Calculated properties

Compound  Space group  System  Theory  Remark  Result  experiment
ordered LiTaSe0.5S1.5  P3m1, No. 156  -  WC  -  volume 16.0 Å³ per atom  -
HfAuIn  F-43m  -  PBEsol  doubtful  mean electronic relative permittivity 21.58; long-wavelength refractive index (mean over directions) 4.645  -
Br (bromine)  P2_1/c, No. 14  -  HSE06+D3(BJ)  without LO-TO splitting  highest zone-center phonon frequency 294 cm⁻¹  Br (Cmce): highest zone-centre phonon 302 cm⁻¹ (Raman spectroscopy)
SrCoZn6  P4/mmm, No. 123  -  HSE06  -  volume 19.3 Å³ per atom  -
ordered AlP0.4As0.4Sb0.2  I-4m2, No. 119  -  GFN1-xTB (tight binding)  -  lowest optical phonon at the zone centre (negative if imaginary) -37.03 cm⁻¹  -
AuCuSn  I4/mmm, No. 139  -  PBEsol  without LO-TO splitting  highest zone-center phonon frequency 181 cm⁻¹  -
CsLaS2  R-3m  -  r2SCAN  -  lowest optical phonon at the zone centre (negative if imaginary) 54.73 cm⁻¹; mean lattice thermal conductivity at 300 K 2.910 W/(m K); lattice thermal conductivity across the c axis at 300 K 3.329 W/(m K); lattice thermal conductivity along the c axis at 300 K 2.072 W/(m K); mean lattice thermal conductivity at 300 K with a single isotope of each element 2.915 W/(m K)  -
SrAlO3  Pm-3m  +4.5% shear strain between [110] and [001]  CHGNet 0.3.0 (machine-learned potential)  without LO-TO splitting  highest zone-center phonon frequency 558 cm⁻¹  -
YMn2Al2C  P4/mmm, No. 123  -  PBEsol+SOC  -  density of states within about 0.4 eV of the Fermi level 0.542 states/eV per atom; largest spin moment on one atom 1.029 μB; largest orbital moment on one atom, in size 0.010 μB  -
InB5P3Sb3  P3m1, No. 156  -  MACE-MPA-0 (machine-learned potential)  -  lowest optical phonon at the zone centre (negative if imaginary) 24.18 cm⁻¹  -
MgAg2SiSe4  I-42m, No. 121  -3% uniaxial strain along [001]  PET-MAD-S 1.6 (machine-learned potential)  -  lowest optical phonon at the zone centre (negative if imaginary) 41.34 cm⁻¹  -
Ti2Ru  P-3m1, No. 164  -  PET-OMat-S (machine-learned potential)  -  volume 15.3 Å³ per atom  -
Ba2SrNa  P4mm, No. 99  -  PET-MAD-S 1.6 (machine-learned potential)  -  volume 56.1 Å³ per atom  -
KLaSe2  P-3m1, No. 164  -  PBEsol  without LO-TO splitting  highest zone-center phonon frequency 176 cm⁻¹  -
LaHfN2  R-3m, No. 166  -  HSE06  -  calculated band gap 0.00 eV  -
Ca4AuCu  I422  -  r2SCAN+SOC  -  volume 28.9 Å³ per atom  -
Al5B2P2Sb5  R3m  on the lattice of Al5B2P2As5  HSE06  -  density of states within about 0.4 eV of the Fermi level 0.074 states/eV per atom  -
GaCl2I  C2/m, No. 12  -  MACE-MPA-0+D3(BJ) (machine-learned potential)  without LO-TO splitting  highest zone-center phonon frequency 401 cm⁻¹  -
TaNb2VN4  Pmm2, No. 25  -  r2SCAN  -  volume 10.3 Å³ per atom  -
SrPbHg2O2S2  P3m1, No. 156  -  r2SCAN+rVV10  -  volume 21.6 Å³ per atom  -
MgScAlO4  Imma, No. 74  -  r2SCAN  -  lowest optical phonon at the zone centre (negative if imaginary) 157.4 cm⁻¹  -
Ti2N2S  P-3m1  -  HSE06  doubtful  calculated band gap 0.31 eV  -
RbKS  F-43m  -  PBEsol  -  bulk modulus 19 GPa  -
NbSi3C3Sn  Pm, No. 6  -  PBEsol  -  volume 13.6 Å³ per atom  -
ordered Zr1.5Ti1.5Te2  Amm2, No. 38  +2% uniaxial strain along [100]  r2SCAN+D3(BJ)  -  energy relative to the unstrained cell 5.387 meV/atom; uniaxial stress, positive in tension 3.537 GPa  -
KBa2SbO  P4/mmm  -  HSE06  -  lattice constant a 5.395 Å; lattice constant c 5.273 Å; density 4.884 g/cm³; mean distance to the nearest neighbour 2.888 Å  -
ordered GaP0.8As0.2  Imm2, No. 44  -  PBEsol  -  static dielectric constant 13.2  -
Ti6HfAl  P-6m2, No. 187  -  HSE06  -  formation energy -0.06 eV per atom  -
ordered Mg0.5Zn0.5Te  I-42d, No. 122  -  PET-OMAD-S (machine-learned potential)  -  lowest optical phonon at the zone centre (negative if imaginary) 50.48 cm⁻¹  -
RhAl3  Pmmn, No. 59  -  r2SCAN  -  volume 14.3 Å³ per atom  -
CaAl2Te4  Cccm, No. 66  -  LAK  doubtful: it includes the strain energy of another functional's geometry  formation energy -0.82 eV per atom  -
PdNiAuIn  Pmmm, No. 47  -1% biaxial strain in the (001) plane  SevenNet-0 (machine-learned potential)  doubtful: it relaxed to a cell whose proportions differ from the given one's by over 8%  lowest optical phonon at the zone centre (negative if imaginary) 53.06 cm⁻¹  -